{"compound": "LiBa2Mg2Ga5N8", "space_group": "P2/m", "method": "r2SCAN, harmonic", "lowest optical phonon at Γ (negative if imaginary) by r2SCAN [cm⁻¹]": 53, "highest phonon at Γ without the LO shift by r2SCAN [cm⁻¹]": 780, "lowest phonon among the waves that double the cell (negative if imaginary) by r2SCAN [cm⁻¹]": 29, "most imaginary phonon (negative, or 0 if there is none) by r2SCAN [cm⁻¹]": 0, "top of the phonon spectrum by r2SCAN [cm⁻¹]": 802, "mean phonon frequency by r2SCAN [cm⁻¹]": 350}
{"compound": "TmSbTe", "space_group": "No. 129", "system": "element: Te", "method": "r2SCAN+rVV10, harmonic", "lowest optical phonon at Γ (negative if imaginary) by r2SCAN [cm⁻¹]": 31, "highest phonon at Γ without the LO shift by r2SCAN [cm⁻¹]": 133, "lowest phonon among the waves that double the cell (negative if imaginary) by r2SCAN [cm⁻¹]": 23, "most imaginary phonon (negative, or 0 if there is none) by r2SCAN [cm⁻¹]": 0, "top of the phonon spectrum by r2SCAN [cm⁻¹]": 163, "mean phonon frequency by r2SCAN [cm⁻¹]": 104}
{"compound": "TaZn5", "space_group": "Cmmm", "system": "element: Zn", "method": "r2SCAN, harmonic", "lowest optical phonon at Γ (negative if imaginary) by r2SCAN [cm⁻¹]": 113, "highest phonon at Γ without the LO shift by r2SCAN [cm⁻¹]": 216, "lowest phonon among the waves that double the cell (negative if imaginary) by r2SCAN [cm⁻¹]": 63, "most imaginary phonon (negative, or 0 if there is none) by r2SCAN [cm⁻¹]": 0, "top of the phonon spectrum by r2SCAN [cm⁻¹]": 229, "mean phonon frequency by r2SCAN [cm⁻¹]": 144}
{"compound": "PtAu2Al6", "space_group": "Immm", "method": "r2SCAN, harmonic", "lowest optical phonon at Γ (negative if imaginary) by r2SCAN [cm⁻¹]": 79, "highest phonon at Γ without the LO shift by r2SCAN [cm⁻¹]": 325, "lowest phonon among the waves that double the cell (negative if imaginary) by r2SCAN [cm⁻¹]": 44, "most imaginary phonon (negative, or 0 if there is none) by r2SCAN [cm⁻¹]": 0, "top of the phonon spectrum by r2SCAN [cm⁻¹]": 339, "mean phonon frequency by r2SCAN [cm⁻¹]": 205}
{"compound": "Ra2Pd2Au", "space_group": "No. 65", "method": "r2SCAN, harmonic", "lowest optical phonon at Γ (negative if imaginary) by r2SCAN [cm⁻¹]": 37, "highest phonon at Γ without the LO shift by r2SCAN [cm⁻¹]": 111, "lowest phonon among the waves that double the cell (negative if imaginary) by r2SCAN [cm⁻¹]": 11, "most imaginary phonon (negative, or 0 if there is none) by r2SCAN [cm⁻¹]": 0, "top of the phonon spectrum by r2SCAN [cm⁻¹]": 116, "mean phonon frequency by r2SCAN [cm⁻¹]": 67}
{"compound": "β1-trinickel silicide", "system": "element: Ni", "method": "r2SCAN, harmonic", "lowest optical phonon at Γ (negative if imaginary) by r2SCAN [cm⁻¹]": 211, "highest phonon at Γ without the LO shift by r2SCAN [cm⁻¹]": 338, "lowest phonon among the waves that double the cell (negative if imaginary) by r2SCAN [cm⁻¹]": 69, "most imaginary phonon (negative, or 0 if there is none) by r2SCAN [cm⁻¹]": 0, "top of the phonon spectrum by r2SCAN [cm⁻¹]": 358, "mean phonon frequency by r2SCAN [cm⁻¹]": 233}
{"compound": "Hf2Ti3GeO12", "space_group": "No. 2", "method": "r2SCAN, harmonic", "lowest optical phonon at Γ (negative if imaginary) by r2SCAN [cm⁻¹]": 70, "highest phonon at Γ without the LO shift by r2SCAN [cm⁻¹]": 870, "lowest phonon among the waves that double the cell (negative if imaginary) by r2SCAN [cm⁻¹]": 40, "most imaginary phonon (negative, or 0 if there is none) by r2SCAN [cm⁻¹]": 0, "top of the phonon spectrum by r2SCAN [cm⁻¹]": 870, "mean phonon frequency by r2SCAN [cm⁻¹]": 398}
{"compound": "CuAu-I ordered InGaAs2", "space_group": "P-4m2", "method": "r2SCAN+rVV10, harmonic", "lowest optical phonon at Γ (negative if imaginary) by r2SCAN [cm⁻¹]": 63, "highest phonon at Γ without the LO shift by r2SCAN [cm⁻¹]": 247, "lowest phonon among the waves that double the cell (negative if imaginary) by r2SCAN [cm⁻¹]": 45, "most imaginary phonon (negative, or 0 if there is none) by r2SCAN [cm⁻¹]": 0, "top of the phonon spectrum by r2SCAN [cm⁻¹]": 265, "mean phonon frequency by r2SCAN [cm⁻¹]": 163}
{"compound": "Ca3N", "space_group": "No. 167", "method": "r2SCAN+rVV10, harmonic", "lowest optical phonon at Γ (negative if imaginary) by r2SCAN [cm⁻¹]": 81, "highest phonon at Γ without the LO shift by r2SCAN [cm⁻¹]": 554, "lowest phonon among the waves that double the cell (negative if imaginary) by r2SCAN [cm⁻¹]": 30, "most imaginary phonon (negative, or 0 if there is none) by r2SCAN [cm⁻¹]": 0, "top of the phonon spectrum by r2SCAN [cm⁻¹]": 554, "mean phonon frequency by r2SCAN [cm⁻¹]": 218}
{"compound": "ordered Hf0.5Zr0.5O2", "space_group": "No. 119", "method": "r2SCAN, harmonic", "lowest optical phonon at Γ (negative if imaginary) by r2SCAN [cm⁻¹]": 32, "highest phonon at Γ without the LO shift by r2SCAN [cm⁻¹]": 649, "lowest phonon among the waves that double the cell (negative if imaginary) by r2SCAN [cm⁻¹]": 16, "most imaginary phonon (negative, or 0 if there is none) by r2SCAN [cm⁻¹]": 0, "top of the phonon spectrum by r2SCAN [cm⁻¹]": 803, "mean phonon frequency by r2SCAN [cm⁻¹]": 359}
{"compound": "PbGeTe2", "space_group": "No. 160", "method": "r2SCAN+rVV10, harmonic", "lowest optical phonon at Γ (negative if imaginary) by r2SCAN [cm⁻¹]": 38, "highest phonon at Γ without the LO shift by r2SCAN [cm⁻¹]": 146, "lowest phonon among the waves that double the cell (negative if imaginary) by r2SCAN [cm⁻¹]": 32, "most imaginary phonon (negative, or 0 if there is none) by r2SCAN [cm⁻¹]": 0, "top of the phonon spectrum by r2SCAN [cm⁻¹]": 159, "mean phonon frequency by r2SCAN [cm⁻¹]": 82}
{"compound": "Sr3HgHf2Zr2O12", "space_group": "No. 1", "system": "element: Hg", "method": "r2SCAN, harmonic", "lowest optical phonon at Γ (negative if imaginary) by r2SCAN [cm⁻¹]": 37, "highest phonon at Γ without the LO shift by r2SCAN [cm⁻¹]": 793, "lowest phonon among the waves that double the cell (negative if imaginary) by r2SCAN [cm⁻¹]": 30, "most imaginary phonon (negative, or 0 if there is none) by r2SCAN [cm⁻¹]": 0, "top of the phonon spectrum by r2SCAN [cm⁻¹]": 793, "mean phonon frequency by r2SCAN [cm⁻¹]": 296}
{"compound": "Na2N", "space_group": "Imm2", "method": "r2SCAN+rVV10, harmonic", "lowest optical phonon at Γ (negative if imaginary) by r2SCAN [cm⁻¹]": 14, "highest phonon at Γ without the LO shift by r2SCAN [cm⁻¹]": 1972, "lowest phonon among the waves that double the cell (negative if imaginary) by r2SCAN [cm⁻¹]": -171, "frequency of the most imaginary phonon by r2SCAN with dispersion forces (negative, or 0 if there is none) [cm⁻¹]": -171, "top of the phonon spectrum by r2SCAN [cm⁻¹]": 1972}
{"compound": "AcZnAsO", "space_group": "No. 129", "method": "r2SCAN, harmonic", "lowest optical phonon at Γ (negative if imaginary) by r2SCAN [cm⁻¹]": 57, "highest phonon at Γ without the LO shift by r2SCAN [cm⁻¹]": 423, "lowest phonon among the waves that double the cell (negative if imaginary) by r2SCAN [cm⁻¹]": 29, "most imaginary phonon (negative, or 0 if there is none) by r2SCAN [cm⁻¹]": 0, "top of the phonon spectrum by r2SCAN [cm⁻¹]": 519, "mean phonon frequency by r2SCAN [cm⁻¹]": 184}
{"compound": "Ac2O3", "space_group": "C2/m", "method": "r2SCAN, harmonic", "lowest optical phonon at Γ (negative if imaginary) by r2SCAN [cm⁻¹]": 13, "highest phonon at Γ without the LO shift by r2SCAN [cm⁻¹]": 522, "lowest phonon among the waves that double the cell (negative if imaginary) by r2SCAN [cm⁻¹]": 11, "most imaginary phonon (negative, or 0 if there is none) by r2SCAN [cm⁻¹]": 0, "top of the phonon spectrum by r2SCAN [cm⁻¹]": 537, "mean phonon frequency by r2SCAN [cm⁻¹]": 232}
{"compound": "PbCl2-type calcium difluoride", "method": "r2SCAN, harmonic", "lowest optical phonon at Γ (negative if imaginary) by r2SCAN [cm⁻¹]": 89, "highest phonon at Γ without the LO shift by r2SCAN [cm⁻¹]": 426, "lowest phonon among the waves that double the cell (negative if imaginary) by r2SCAN [cm⁻¹]": 54, "most imaginary phonon (negative, or 0 if there is none) by r2SCAN [cm⁻¹]": 0, "top of the phonon spectrum by r2SCAN [cm⁻¹]": 511, "mean phonon frequency by r2SCAN [cm⁻¹]": 256, "observed": "CaF2 (fluorite, Fm-3m): highest zone-centre phonon 323 cm⁻¹ (single crystal, 300 K, Raman spectroscopy)"}
{"compound": "B1 scandium mononitride", "method": "r2SCAN, harmonic", "lowest optical phonon at Γ (negative if imaginary) by r2SCAN [cm⁻¹]": 300, "highest phonon at Γ without the LO shift by r2SCAN [cm⁻¹]": 300, "lowest phonon among the waves that double the cell (negative if imaginary) by r2SCAN [cm⁻¹]": 213, "most imaginary phonon (negative, or 0 if there is none) by r2SCAN [cm⁻¹]": 0, "top of the phonon spectrum by r2SCAN [cm⁻¹]": 673, "mean phonon frequency by r2SCAN [cm⁻¹]": 381, "observed": "ScN (Fm-3m): highest zone-centre phonon 340.7 cm⁻¹ (film, spectroscopic ellipsometry)"}